We ran PET-OMat-S (machine-learned potential) on L12 AlPt3 (-1.5% [110] uniaxial strain) and found that its strain-induced change in total energy is 2.621 meV/atom and its applied uniaxial stress (σ > 0 for tension) is -3.852 GPa.

We ran PET-OMat-S (machine-learned potential) on ordered Ta0.25Nb0.75N (space group Pm, #6) and found that its atomic volume is 13.3 Å³/atom.

When Na3SI (space group Pm-3m) (started as R32) is calculated with PBEsol+D3, the atomic volume is 28.6 Å³/atom.

When ordered PbHf0.5Ti0.5O3 (space group Fm-3m, #225) (+2% biaxial strain parallel to (001), zero out-of-plane strain) is calculated with MACE-MPA-0 (machine-learned potential), the strain-induced change in total energy is 12.84 meV/atom and the average in-plane stress (σ_xx + σ_yy)/2 (tensile > 0) is 7.289 GPa.

We ran optB88-vdW on cubic perovskite SrCoO3 (space group Pm-3m) (-0.8% biaxial strain in the (001) plane) and found that its net magnetic moment μ is 0.51 μ_B/atom. In the lab, unstrained SrCoO3 (cubic perovskite, Pm-3m) shows a saturation moment per atom of 0.5 μB.

We ran PBE on LaO6ScY2 (space group R3, #146) (+2% [11-20] uniaxial strain, lateral dimensions fixed) and found that its mean NN distance is 2.205 Å, its shortest O–neighbor distance in the first coordination shell is 2.120 Å and its longest O–X distance (X = first-shell neighbor) is 2.641 Å.

When HfO4Sn (space group Cmmm, #65) (-0.8% (100) biaxial strain) is calculated with PBE0@PBE, the calculated minimum direct energy gap is 4.743 eV.

When Ba2O6PbSn (space group P4/mmm, #123) (+1% [110] uniaxial strain, lateral dimensions fixed) is calculated with PBEsol, the strain-induced change in total energy is 0.968 meV/atom and the applied uniaxial stress (σ > 0 for tension) is 2.402 GPa.

When N2TaW (space group P-6, #174) (with the lattice vectors of TaTiN2) is calculated with PBE, the DOS near E_F (about ±0.4 eV) is 0.452 states/eV per atom.

We ran PBE on β-YDS (remark: without LO-TO splitting) and found that its top zone-centre optical mode is 1040 1/cm.

We ran PET-OMAD-S+D3(BJ) (machine-learned potential) on InN5Sc3Y (space group Cm, #8) (+1% (010) biaxial strain) and found that its atomic volume is 11.9 Å³/atom.

When Pb2SSe (space group Imma) is calculated with PET-OMAD-S (machine-learned potential), the atomic volume is 27.1 Å³/atom.

We ran PBE on AgH4Li3 (space group R-3m, #166) and found that its calculated minimum direct energy gap is 1.276 eV.

We ran MACE-MPA-0 (machine-learned potential) on ordered LiTa0.5Nb0.5O3 (space group R3, #146) (-4.5% [11-20] uniaxial strain) and found that its atomic volume is 10.7 Å³/atom.

When Zn2PbSb (space group Pm) is calculated with PBE, the ρ_calc is 8.188 g/cm3, the mean NN distance is 2.809 Å, the cell length a is 4.228 Å, the cell parameter along the b axis is 4.169 Å, the lattice parameter c is 5.631 Å and the conventional unit-cell parameter β is 110.1 degrees.

We ran r²SCAN on C3HfNZr3 (space group R3m, #160) and found that its cell length a is 3.301 Å, its lattice parameter c is 32.27 Å, its ρ_calc is 8.214 g/cm3, its mean NN distance is 2.307 Å, its shortest N–neighbor distance in the first coordination shell is 2.352 Å and its longest N–X distance (X = first-shell neighbor) is 2.356 Å.

We ran PET-MAD-S 1.6 (machine-learned potential) on Ba2ZrSi2O8 (space group P4bm) (+1.5% biaxial strain in the (001) plane) and found that its atomic volume is 15.5 Å³/atom.

When ordered Ta0.25Nb0.75P (space group Pm, #6) is calculated with PBE, the E_f is -0.40 eV atom⁻¹.

When fluorite magnesium fluoride is calculated with PBE+D3, the atomic volume is 10.2 Å³/atom. Experiment gives MgF2 (P42/mnm) a volume of 10.73 Å³/atom (diffraction).

We ran LDA on chromic oxide (Cr2O3) (space group R-3c, #167) (at 10 gigapascals) and found that its calculated band gap is 1.33 eV. In experiments on Cr2O3 (R-3c) at ambient pressure, the band gap is 3.4 eV.

We ran PBE on Cs2TlPb3I9 (space group P-3m1) and found that its calculated minimum direct energy gap is 1.510 eV.

When titania-II (+0.8% [001] uniaxial strain) is calculated with HSE06, the calculated minimum direct energy gap is 4.130 eV. Experiment gives unstrained TiO2 (anatase, I41/amd) a smallest direct gap of 3.5 eV.

We ran PBE+D3(BJ) on ordered VS0.5Se1.5 (space group P3m1, #156) (+1% (0001) biaxial strain) and found that its strain perpendicular to the (0001) plane is -0.593 %.

When CN4Ta4W (space group P3m1, #156) is calculated with PBEsol, the DOS near E_F (about ±0.2 eV) is 0.213 states/eV per atom.

When CN4Ti3V2 (space group R3m, #160) (at 9 gigapascals) is calculated with PBEsol, the atomic volume is 8.8 Å³/atom.

We ran PBEsol on HfO6SnSr2 (space group P4/mmm, #123) (at 10 gigapascals) and found that its calculated minimum direct energy gap is 3.624 eV.

When Lu2MgO4 (space group I4/mmm, #139) is calculated with SevenNet-0 (machine-learned potential), the atomic volume is 11.7 Å³/atom.

When ordered Sn0.5Ge0.5O2 (space group P321, #150) is calculated with r²SCAN, the cell length a is 5.368 Å, the lattice parameter c is 9.858 Å, the ρ_calc is 3.448 g/cm3, the mean NN distance is 1.815 Å, the shortest O–neighbor distance in the first coordination shell is 1.721 Å and the longest O–X distance (X = first-shell neighbor) is 1.942 Å.

When CdO7PbSi2 (space group C2, #5) is calculated with PBE0, the calculated band gap is 3.19 eV.

We ran MS2 on Cd6HgSeTe6 (space group Cm) (remark: doubtful: it includes the strain energy of another functional's geometry) and found that its E_f is -0.38 eV atom⁻¹.

When cubic perovskite CaMoO3 is calculated with vdW-DF, the atomic volume is 12.8 Å³/atom. Measurements on CaMoO3 (Pnma) find a volume of 11.84 Å³/atom (diffraction).

We ran HSEsol on O5SeV (space group Pnma, #62) and found that its net magnetic moment μ is 0.14 μ_B/atom.